Simulation summary

compound	space group	system	experiment	method	remark	result
Mo2Ta2S7Se	P3m1	neutral Mo vacancy (site 1 of 2), 36-atom cell, from the pure elements	-	PET-OMat-S (machine-learned potential)	doubtful: it includes the strain energy of another functional's geometry	formation energy E_f 5.98 eV
HfWTe8	P422	(100) facet, thickness t = 13.0 Å	-	PBEsol	-	DOS within ~0.2 eV of EF 0.579 states/eV per atom
BaPtSi3	I4mm	strontium-on-barium substitution (SrBa), on 1 of 5 sublattice sites	-	LDA	-	DOS within ~0.4 eV of EF 0.324 states/eV per atom
molybdenum mononitride	P63/mmc	neutral nitrogen self-interstitial (N_i), 32-atom supercell	-	TPSS	-	DOS within ~0.4 eV of EF 0.361 states/eV per atom
GeSSe	P3m1	2D slab, 2-layer	-	PET-OMat-S+D3(BJ) (machine-learned potential)	-	energy of cleavage 0.34 J m-2
ZrCo6Ge6	P6/mmm	(10-11) facet, thickness t = 3.8 Å	-	SevenNet-l3i5 (machine-learned potential)	-	γ_surf 1.22 J m-2
rocksalt caesium chloride	Fm-3m	(001) facet, thickness t = 10.3 Å	-	HSE06@PBE	-	CBM depth below vacuum 0.89 eV
rhombohedral indium(II) selenide	-	2D slab, 2-layer	InSe (layered, R3m): electron affinity 4.45 eV (few layers)	HSE06@PBE	-	CBM depth below vacuum 4.38 eV
ScInAl2S6	R3	Ga substituting for Al (site 1 of 2), 1 in 8	-	PET-OMat-S (machine-learned potential)	-	ΔE_sub 1.36 eV
ordered Ge0.4375Si0.5625	Pm	aluminum-on-silicon substitution (AlSi) (site 5 of 9), on 1 of 18 sublattice sites	-	PBE	-	calculated max. energy gap near EF 0.332 eV; calculated HOMO-LUMO energy gap ΔEHL 0.000 eV
1T-titanium(IV) selenide	P-3m1	neutral selenium vacancy (VSe), (0001)-oriented, in-plane biaxial strain of -3.6%, supercell size 27 atoms	-	rev-vdW-DF2	-	DOS within ~0.4 eV of EF 0.443 states/eV per atom
ordered CdSe0.4Te0.6	I-4m2	(100) facet, thickness t = 4.5 Å	-	PBEsol	-	average nearest-neighbor distance 2.641 Å; geometric slab thickness excluding atomic radii 2.872 Å; shortest interatomic distance d_min 2.555 Å